formula  space group  case  functional  remark  result  experimental value
atacamite Cu2(OH)3Cl  -  calculated at 300 K  r2SCAN  -  heat-capacity-weighted phonon–phonon linewidth in per cent of frequency 2.5  -
CuRhSnS4  Imma  -  HSE06 with spin–orbit coupling  -  Seebeck coefficient S of the undoped material at 900 K -584 uV/K  -
C9H11N3O2S  P-1  -  r2SCAN+rVV10 shifted to the HSE06 gap  -  Abbe number 8.4  -
Hf3GeO8  I-42m  Al on Ge's site, in the growth that favours it most  r2SCAN with HSE06 band edges  -  E_form (EF at midgap) -0.20 eV  -
rhombohedral Mg3Al2Se6 (magnesium aluminum selenide)  R3  -  r2SCAN+rVV10 and r2SCAN  -  hole effective mass including the polaron correction 2.7 m₀  -
monoclinic intermetallic FeNi3Cu4  C2/m  -  r2SCAN with spin–orbit coupling  -  magnetocrystalline anisotropy constant 0.33 MJ/m³; E_MAE 0.045 meV per magnetic atom  -
monoclinic IrH2Br6  C2/c  -  r2SCAN+rVV10  -  size of the spin moment per iridium atom with spin-orbit interaction included 0.16 Bohr magnetons  -
orthorhombic BaMn2O3 (barium manganese oxide)  Immm  -  r2SCAN  -  Néel temperature TN 196 K; Weiss temperature θW -488 K; magnon energy bandwidth 45 meV; maximum magnon velocity 17 km/s; smallest spin wave velocity 5.6 km/s  Néel temperature = 184 K (from the heat capacity, on a single crystal)
double perovskite Sr2CaIrO6  -  -  r2SCAN with spin–orbit coupling  -  iridium orbital moment m_orb for the [1 0 0.53] spin direction -0.024 Bohr magnetons; iridium orbital moment m_orb for the [1 0 −0.79] spin direction -0.025 Bohr magnetons  -
Sr12Zn2Co6O25  C2/m  -  r2SCAN+U shifted to the HSE06 gap  -  absorption coefficient at 589 nm from direct transitions 47 per μm  -
monoclinic GaIrO4 (gallium iridium oxide)  P21/c  -  r2SCAN  -  unsigned quadrupole coupling constant (QCC) of Ir 559 MHz; highest Ir NQR frequency 301 MHz  -
orthorhombic intermetallic NiRh2Cu  Pmm2  -  r2SCAN with spin–orbit coupling  -  magnetocrystalline anisotropy constant 0.50 MJ/m³; E_MAE 0.052 meV per magnetic atom; μ₀H_K 2.4 T; magnetic hardness parameter κ 1.52; theoretical maximum energy product 54 kJ/m³  -
Sr2NdTaO6  P21/c  Nd vacancy, in the growth that favours it most  r2SCAN with HSE06 band edges  -  defect formation energy at the valence band maximum (q = +1) 3.32 eV  -
orthorhombic Ag2SnGeS4  Pmn21  V_Ge center  HSE06  -  E(0/2+) - E_VBM 0.64 eV; E_CBM - E(0/2+) 1.55 eV; E(2-/0) - E_VBM 0.92 eV; E_CBM - E(2-/0) 1.27 eV; E(4-/2-) - E_VBM 1.62 eV; E_CBM - E(4-/2-) 0.57 eV  -
rock-salt SmS  -  4f electrons not frozen in the core  PBEsol  -  a 5.694 Å  a = 5.97 Å (rock salt, semiconducting state)
Ta2NiSe7  C2/m  holes  r2SCAN with spin–orbit coupling  The undoped crystal's own electrons and holes change the coefficient by 10 μV/K or more up to 10²⁰ per cm³ at 300 K, up to 10²¹ at 600 K and up to 10²¹ at 900 K, and the second set's often at heavier doping and lower temperature too. Those values, of which some even have their sign reversed, hang on the overlap, and on giving electrons and holes the same relaxation time. r2SCAN can close a real gap. HSE06 gives these bands no gap  maximum power factor per unit relaxation time (PF/τ) at 300 K 1.8 ×10¹⁰ W/(m K² s)  -